Computed values

When monoclinic C<sub>7</sub>Br<sub>5</sub>N (Pc) is calculated with rVV10, the V/N is 20 Å³ per atom.
We ran r2SCAN+D3(BJ)-ATM on C8H6N2O2Se4 (P-1) and found that its hole effective mass m<sub>h</sub>* harmonically averaged over directions is 0.534 m₀.
When PdNiSn4 (P4/mmm) is calculated with BLYP (remark: without LO-TO splitting), the top zone-centre optical mode is 143 cm-1.
When trigonal MgCa<sub>2</sub>BaSi<sub>2</sub>O<sub>8</sub> (P-3m1) is calculated with DD-PBE0, the computed smallest valence-to-conduction band gap at the same k-point is 7.733 eV.
We ran r2SCAN meta-GGA on tetragonal sodium indate (I-42d) and found that its ρ<sub>calc</sub> is 4.569 g/cc, its mean nearest-neighbour distance is 2.131 angstrom, its lattice parameter a is 5.456 angstrom, its c is 8.293 angstrom and its mean bond length between the O site and its 4 nearest neighbours is 2.196 angstrom.
We ran PBEsol+DMFT on cubic SnCu<sub>6</sub>O<sub>8</sub> (Fm-3m) and found that its computed bandgap energy is 2.2 eV.
When monoclinic C<sub>2</sub>I<sub>4</sub>O<sub>2</sub>Pt<sub>2</sub> (C2/c) (biaxially strained by -1.5% in the (001) plane) is calculated with HSE06+D3(BJ), the computed bandgap energy is 2.5 eV.
We ran LC-ωPBE on orthorhombic Ta<sub>2</sub>LuYN<sub>4</sub>O<sub>2</sub> (Fmm2) and found that its strong-absorption onset (α = 10 μm⁻¹) is 6.854 eV, its R(589 nm) is 15.76 %, its index of refraction at 589 nm is 2.317, its extinction coefficient k at 589 nm is 0.000, its index of refraction at 193 nm is 2.898 and its extinction coefficient k at 193 nm is 0.000.
We ran optB88-vdW on stannite ZnCu<sub>2</sub>SiTe<sub>4</sub> (+2.4% biaxial strain in (001), no Poisson relaxation) and found that its ΔE vs. the undeformed cell is 10.94 meV per atom and its mean biaxial stress (tension positive) is 2.324 GPa.
We ran DFT (PBEsol) on rhombohedral Sn<sub>6</sub>AuCo (R-3) and found that its compression modulus is 70 GPa.
When hexagonal Ni<sub>5</sub>Mn (P-62m) (-2.25% biaxial strain in (0001), no Poisson relaxation) is calculated with DFT (PBEsol), the net magnetization is 0.9 μB/atom.
When GaAlPAs (Pmm2) is calculated with DFT (PBEsol), the static k value is 13.
We ran BEEF-vdW on MoNiAg2Al6 (Amm2) (at 6 GPa) and found that its density of states N(E) averaged over approximately E<sub>F</sub> ± 0.2 eV is 0.315 states/eV per atom.
We ran PET-OMAD-S (machine-learned potential) on tetragonal ScCaSb<sub>2</sub> (I4/mmm) and found that its Voigt–Reuss–Hill shear modulus is 25.29 GPa, its VRH-averaged elastic modulus E is 62.62 GPa, its C<sub>11</sub> is 72.86 GPa, its C<sub>12</sub> is 30.77 GPa, its C<sub>13</sub> is 23.03 GPa and its C<sub>33</sub> is 61.63 GPa.
We ran r2SCAN meta-GGA on cubic palladium monotelluride (Fm-3m) and found that its V/N is 22 Å³ per atom. Experimentally, PdTe (P63/mmc) has a volume of 21.17 Å³/atom (diffraction).
We ran evGW0@r2SCAN on alpha-cristobalite germania (P4<sub>1</sub>2<sub>1</sub>2) ([110] axis strained uniaxially by -1.6%) and found that its computed smallest valence-to-conduction band gap at the same k-point is 6.711 eV. In the lab, unstrained GeO2 (rutile, P42/mnm) shows a band gap of 4.68 eV.
We ran BEEF-vdW on orthorhombic Al<sub>6</sub>PSb<sub>5</sub> (Pmmm) (at p = 4.5 GPa) and found that its density of states N(E) averaged over approximately E<sub>F</sub> ± 0.4 eV is 0.470 states/eV per atom.
We ran DFT (PBEsol) on tetragonal SnZnNa<sub>2</sub>Se<sub>4</sub> (I-42m) (at p = 4 GPa) and found that its V/N is 21 Å³ per atom.
We ran DFT (PBEsol) on orthorhombic ordered VPdGe<sub>0.5</sub>Si<sub>0.5</sub> (Pmc2<sub>1</sub>) and found that its compression modulus is 186 GPa.
We ran WC on cubic Cs<sub>3</sub>SF (Pm-3m) and found that its formation energy is -1.6 eV/atom.
When trigonal C<sub>6</sub>H<sub>10</sub>O<sub>3</sub> (P3<sub>2</sub>) is calculated with GW (G0W0@HSE06), the computed smallest valence-to-conduction band gap at the same k-point is 8.688 eV.
We ran HSE06 hybrid DFT on tetragonal ordered AuCd<sub>0.5</sub>Zn<sub>0.5</sub> (I4/mmm) (remark: doubtful: it includes the strain energy of another functional's geometry) and found that its ΔE (vs. P4/mmm phase) is 49.68 meV per atom.
We ran DFT (PBEsol) on rhombohedral PbSnSr<sub>8</sub>O<sub>12</sub> (R-3) ([11-20] axis strained uniaxially by +1%) and found that its strong-absorption onset (α = 10 μm⁻¹) is 3.229 eV, its R(589 nm) is 13.93 %, its index of refraction at 589 nm is 2.191, its extinction coefficient k at 589 nm is 0.000, its index of refraction at 193 nm is 2.277 and its extinction coefficient k at 193 nm is 0.809.
When orthorhombic B<sub>2</sub>PN (Cmm2) (Pmm2-ordered, unlike-pair fraction 67%) is calculated with B3PW91, the computed bandgap energy is 1.8 eV.
We ran r2SCAN meta-GGA on tetragonal Au<sub>4</sub>ScCa<sub>3</sub> (P4/mmm) (biaxially strained by -3% in the (001) plane) and found that its computed bandgap energy is 0.0 eV.
We ran DFT-LDA on monoclinic Al<sub>4</sub>CdAs<sub>2</sub>P<sub>2</sub>S (Pm) (biaxially strained by +1.5% in the (001) plane) and found that its computed bandgap energy is 1.4 eV.
When trigonal Pd<sub>3</sub>NiCo<sub>2</sub> (P3m1) is calculated with MACE-MPA-0 (machine-learned potential), the compression modulus is 166 GPa.
When cubic Zr<sub>6</sub>GeSb (Pm-3) is calculated with DFT (PBEsol) (remark: without LO-TO splitting), the top zone-centre optical mode is 235 cm-1.
When MgHg2S3 (Cc) is calculated with DFT (PBEsol), the strong-absorption onset (α = 10 μm⁻¹) is 2.157 eV, the R(589 nm) is 25.84 %, the index of refraction at 589 nm is 2.995, the extinction coefficient k at 589 nm is 0.438, the index of refraction at 193 nm is 2.316 and the extinction coefficient k at 193 nm is 1.455.
When monoclinic C<sub>5</sub>H<sub>5</sub>ClISb (P2<sub>1</sub>/m) is calculated with DD-r2SCANH, the computed bandgap energy is 2.9 eV.
When orthorhombic GaSCl (Amm2) (biaxially strained by +0.75% in the (001) plane) is calculated with r2SCAN+D4, the average electron effective mass is 0.32 m₀.
When orthorhombic CrV<sub>2</sub>HfN<sub>4</sub> (Cmmm) (in the TiV<sub>2</sub>CrN<sub>4</sub> lattice) is calculated with DFT (PBEsol) (remark: doubtful), the mean nearest-neighbour distance is 2.021 angstrom and the mean bond length between the Hf site and its 6 nearest neighbours is 2.131 angstrom.